Calculated properties

| formula | space group | system | theory | remark | result | experimental value |
|---|---|---|---|---|---|---|
| Mo2NbCN2 | Pm | -3.6% biaxial strain in the (001) plane | GGA-PBE | - | N(E) within ~0.2 eV of E_F 0.359 states/eV per atom | - |
| K4CdP2 | #166 | - | r²SCAN | - | heat of formation -0.47 eV per atom | - |
| RuCoGeSi | #31 | - | SevenNet-0 (machine-learned potential) | - | VRH shear modulus G 49.59 GPa; VRH-averaged elastic modulus E 134.3 GPa; VRH Poisson's ratio 0.355; polycrystalline P-wave velocity 5.237 km s⁻¹; polycrystalline transverse sound velocity 2.485 km s⁻¹; elastic Debye temperature θ_D 349.7 K | - |
| Ti2TaNbRu4 | #123 | uniaxial strain ε = +2% along [110] | r²SCAN | doubtful | N(E) within ~0.2 eV of E_F 0.765 states/eV per atom | - |
| ZrW2N3 | #139 | constrained to the ZrTi2N3 lattice | r²SCAN | - | N(E) within ~0.2 eV of E_F 0.460 states/eV per atom | - |
| KLaHfTiO6 | #216 | at p = 12 GPa | SevenNet-l3i5 (machine-learned potential) | - | average volume per atom 12.3 Å^3/atom | - |
| Nb3Co2Ni2Si5 | Pmm2 | - | r²SCAN | - | N(E) within ~0.4 eV of E_F 0.359 states/eV per atom | - |
| KNaFeF4 | I4mm | at 3 GPa | PBE0 | - | largest single-site spin moment (m_max) 3.385 μ_B | - |
| W2ZrC3 | #164 | - | GGA-PBE | - | N(E) within ~0.2 eV of E_F 0.460 states/eV per atom | - |
| MnFeCo3Pd3 | #99 | (001) biaxial strain, ε = -0.8% | MACE-MPA-0 (machine-learned potential) | - | energy difference ΔE with respect to the unstrained lattice 0.790 meV/atom; mean in-plane stress (negative in compression) -1.217 GPa | - |
| Zr4CP4 | #139 | (001) biaxial strain, ε = +1.5% | GGA-PBEsol | - | average volume per atom 23.8 Å^3/atom | - |
| TaNbC2 | P-6 | at 10 GPa | r²SCAN | - | theoretical energy band gap 0.00 eV | - |
| SiO2 | #5 | (001) biaxial strain, ε = +0.75% | BKS (force field) | - | energy difference ΔE with respect to the unstrained lattice 0.832 meV/atom; mean in-plane stress (negative in compression) 1.006 GPa | - |
| thenardite (Na2SO4) | - | - | GGA-PBEsol | doubtful | directionally averaged hole effective mass (harmonic mean) 4.133 m₀ | - |
| WTe2 | - | two-dimensional crystal, under an in-plane biaxial strain of +0.75% | PW91 | - | N(E) within ~0.2 eV of E_F 0.158 states/eV per atom | - |
| B20 MnSi | #198 | uniaxial strain ε = +1.2% along [110] | GGA-PBEsol | - | magnetic moment per atom 0.46 μB per atom | unstrained MnSi (cubic B20, P213): saturation moment per atom = 0.2 μB (single crystal, SQUID magnetometry) |